Computed values

Formula	Space group	System	Functional	Remark	Average volume per atom [Å^3/atom]	experimental value
ZnN	F-43m	-	rSCAN	-	11.5	-
WNb2O6	C222	-	MACE-MPA-0 (machine-learned potential)	-	20.5	-
high-temperature hexagonal BaAl2O4	-	+1.2% uniaxial strain parallel to [0001]	DFT (PBEsol)	-	14.9	unstrained BaAl2O4 (P6322): volume 14.82 Å³/atom (diffraction)
FeNiTe	P-3m1	-	r²SCAN+rVV10	doubtful	17.9	-